crystal  space group  system  experiment  method  remark  result
WTi  P21/m  (100) facet, 10.9 Å film  -  GGA-PBE  -  surface energy 2.4 J/m2
MnTaB4  R3m  neutral vacant B site (Vac_B) (site 2 of 4), under +1% of biaxial strain in the (0001) plane, 24-atom cell, from the pure elements  -  PET-OMat-S (machine-learned potential)  -  formation energy 2.4 eV
CuBS2  I-42d  (110) surface, 3.6 Å film  -  GGA-PBE  -  ionization energy 5.8 eV
KNa4Ba  P-6m2  -  -  PBE+D3  -  density of states within about 0.4 eV of the Fermi level 0.746 states/eV per atom
ordered Cs0.5K1.5SeS2  Cm  -  -  PET-OMAD-S+D3(BJ) (machine-learned potential)  -  volume 26 Å³/atom
wurtzite GaAs  P63mc  -  GaAs (F-43m): volume 22.59 Å³/atom (diffraction)  GGA-PBEsol  -  volume 23 Å³/atom
WCu  P4/mmm  (110) surface, 11.2 Å film  -  GGA-PBE  -  surface energy 2.4 J/m2
Se  Pm-3m  -  Se (P21/c): volume 29.25 Å³/atom (150 K, diffraction)  r2SCAN meta-GGA  -  volume 22 Å³/atom
Cu3Al  Pmmn  -  Cu3Al (phase not stated): formation enthalpy -16.8 kcal/mol (298 K)  r2SCAN meta-GGA  -  formation energy -0.2 eV/atom
ZnCa4O5  I4/m  (110) facet, 15.9 Å film  -  GGA-PBE  -  mean distance to the nearest neighbour 2.238 Å; distance between the film's outermost nuclei 14.55 Å; shortest distance between two atoms 2.050 Å
WV2C3  P-62c  (10-10) facet, 12.8 Å film  -  GGA-PBE  -  work function 4.1 eV
GaIn2Sb3  Imm2  (010) facet, 6.8 Å film  -  HSE03  -  ionization energy 4.8 eV
SnGe2Te2Se  P1  -  -  DFT-LDA  doubtful: it includes the strain energy of another functional's geometry  formation energy -0.2 eV/atom
SnPtSSe3  Pm  neutral O interstitial, 24-atom cell  -  rev-vdW-DF2  -  largest shift of a host atom 0.383 Å
LaSi2TaO8  I-4m2  -  -  GGA-PBE  doubtful: it includes the strain energy of another functional's geometry  formation energy -2.8 eV/atom
Al7Cu  C2/m  neutral antisite Cu on the Al sublattice (Cu_Al) (site 2 of 4), 32-atom cell, Al-rich  -  SevenNet-l3i5 (machine-learned potential)  -  formation energy -0.2 eV
ordered ZnS0.8Te0.2  I-4m2  (100) facet, 4.0 Å film  -  SevenNet-l3i5 (machine-learned potential)  -  surface energy 0.3 J/m2
Al2NP  P3m1  (11-20) facet, 7.0 Å film  -  HSEsol  -  electron affinity 3.5 eV
α-cristobalite SiO2  P41212  (101) facet, 8.0 Å film  SiO2 (phase not stated): mean surface energy 0.307 J/m² (silica)  GGA-PBE  doubtful: it includes the strain energy of another functional's geometry  surface energy 1.1 J/m2
Al4Se3S  Cm  -  -  PBE0@PBE  -  calculated widest gap near the Fermi level 2.605 eV; calculated gap between filled and empty levels 2.605 eV
TaWS4  P-6m2  Nb substituting for Ta, 1 in 4  -  PBE+D3(BJ)  -  lattice constant a 3.227 Å; lattice constant c 12.02 Å; mean distance from the doped site to its 6 nearest neighbours 2.453 Å; change in volume per atom -0.108 %
BaCu2Se2  I4/mmm  As substituting for Se, 1 in 10  -  r2SCAN meta-GGA  -  lattice constant a 4.059 Å; lattice constant c 13.09 Å; mean distance from the doped site to its 4 nearest neighbours 2.409 Å; change in volume per atom 0.220 %
ordered In0.5Ga0.5S0.5Se0.5  R3m  -  -  SevenNet-0+D3(BJ) (machine-learned potential)  without LO-TO splitting  highest zone-center phonon frequency 291 cm-1
rutile (TiO2)  -  (001) facet, 5.9 Å film  ionisation energy 7.57 eV (single crystal, (001) face, UPS work function plus XPS valence-band edge)  r2SCAN meta-GGA  -  ionization energy 7.2 eV
BiY2O2  I4/mmm  (100) facet, 5.8 Å film  -  GGA-PBE  -  surface energy 0.9 J/m2
ordered NiGe0.5Si0.5  Pmn21  -  -  PET-OMat-S (machine-learned potential)  without LO-TO splitting  highest zone-center phonon frequency 383 cm-1
SnGeSiN4  P21/m  -  -  GGA-PBE  -  mean electron effective mass 0.30 m_e
ZnNaH3  Pm-3m  Mg at the Na position (Mg_Na), 1 in 8  -  GGA-PBEsol  -  substitution energy 0.5 eV
ZrY2SiO7  Cm  -  -  HSE06@PBE  -  calculated band gap 6.4 eV
SrPbZrHfO6  I-4  -  -  HSE06@PBE  -  calculated band gap 4.8 eV
ordered Sc0.5Al0.5N  -  (110)-oriented film, about 8 Å thick ({100} on the underlying cubic axes), with Lu for the outermost Sc  -  DFT-LDA  -  electron affinity 2.0 eV
Ge2As2Te5  P-3m1  neutral As vacancy, 36-atom cell  -  rev-vdW-DF2  -  mean outward shift of the defect site's first shell of neighbours -0.021 Å; largest shift of a host atom 0.317 Å